* argutite (germanium dioxide): HSE06@PBE theoretical band gap Eg 3.0 eV [experiment: band gap 4.68 eV (rutile)]
* Ba2Cl2CoO6Se2 [Pnnm], -1.5% [010] uniaxial strain, lateral dimensions fixed: GGA-PBEsol net spin moment 0.2 μB per atom
* CInN2Ti2 [Cm]: PET-OMat-S (machine-learned potential) volume per atom 11 A^3/atom
* ordered AlAs0.5Sb0.5 [P-4m2], P222 ordering: RPBE (remark: doubtful: it includes the strain energy of another functional's geometry) relative energy vs. P-4m2 ordering -0.010 meV per atom
* AlAs2Ga5P4 [Cm], (100)-plane biaxial strain: -1.5%: GFN1-xTB (tight binding) volume per atom 22 A^3/atom
* In4N3Cl3 [Cm], -0.5% biaxial strain in the (001) plane: HSE06@PBE (remark: doubtful: the step to a band edge, which was taken from another method's bands, may not hold here) theoretical band gap Eg 0.6 eV
* Li2CuMn3O8 [R-3m]: LDA (remark: doubtful) average DOS within approximately ±0.4 eV of the Fermi level 0.306 states/eV per atom, spin polarisation of the electronic states near the Fermi level 2.51 %
* MnFe2NiB2 [Fmm2], +1.8% shear strain between [100] and [010]: GGA-PBEsol average distance from each atom to its closest neighbor 2.115 Å, d_min(Ni–first shell) 2.120 Å, longest Ni–neighbour distance in the first coordination sphere 2.685 Å
* tin [P4/nmm], under uniaxial strain of -1% in the [001] direction: WC average DOS within approximately ±0.4 eV of the Fermi level 0.539 states/eV per atom
* NbSi4W [P4/mmm]: optB86b-vdW average DOS within approximately ±0.2 eV of the Fermi level 0.243 states/eV per atom
* O8ScTa2Y [P2]: AM05 volume per atom 12 A^3/atom
* Ag9AuIn2 [Cmmm]: PET-OMAD-S (machine-learned potential) formation energy from the elements 0.0 eV per atom
* titanium orthosilicate [Pmma], (001)-plane biaxial strain: +2.25%: vdW-DF-cx E_strain 5.183 meV per atom, mean in-plane stress (negative in compression) 1.804 GPa
* ordered Mg0.5Zn0.5Cl2 [P-4m2], under uniaxial strain of +1% in the [110] direction: PET-MAD-S 1.6+D3(BJ) (machine-learned potential) E_strain 0.082 meV per atom, longitudinal stress in uniaxial tension (+) or compression (−) 0.121 GPa
* 14H-silicon carbide, under 7.5 GPa pressure: GFN1-xTB (tight binding) effective mass of electrons 0.63 m₀ [experiment: SiC (alpha, wurtzite, P63mc) at ambient pressure: electron mass 0.6 m_e (300 K)]
* ordered W0.5Mo0.5S1.75Se0.25 [Cm], (100)-plane biaxial strain: -2.4%: PBE+D3(BJ) longest S–neighbour distance in the first coordination sphere 2.397 Å, strain along the (100) plane normal 0.854 %
* AuBr6Cs2Tl [Fm-3m], constrained to the Cs2TlBiBr6 lattice: GGA-PBE average DOS within approximately ±0.2 eV of the Fermi level 0.608 states/eV per atom
* ordered Hf0.125Ti0.875Si [Pm], under uniaxial strain of -1% in the [010] direction: GGA-PBEsol volume per atom 15 A^3/atom
* BaF4Fe [Cmc2_1], FM: GGA-PBE formation energy from the elements -2.9 eV per atom
* ordered Hf1.5Zr0.5N [Amm2], under 10 GPa pressure: PW91 theoretical band gap Eg 0.0 eV
* GeSiO4 [P21], at 4 GPa: GGA-PBEsol theoretical band gap Eg 4.5 eV
* Fe3Se4 [C2/m], +1.6% biaxial strain in the (010) plane: GGA-PBEsol cell parameter a 12.08 Å, cell parameter along the b axis 3.365 Å, lattice parameter c 6.038 Å, D_calc 7.327 g cm⁻³, average distance from each atom to its closest neighbor 2.369 Å, d_min(Se–first shell) 2.349 Å [experiment: Fe3Se4 (C2/m): b = 3.53 Å (diffraction, on the paper's own axes); unstrained Fe3Se4 (monoclinic, pseudo NiAs type, C2/m): density 6.52 g/cm³ (powder, 293 K, X-ray density from cell, neutron diffraction)]
* Cd3Ga2O5Cl2 [I4/mmm]: PBE+D3(BJ) theoretical band gap Eg 0.0 eV
* InCl3, sheet: GGA-PBE theoretical band gap Eg 4.0 eV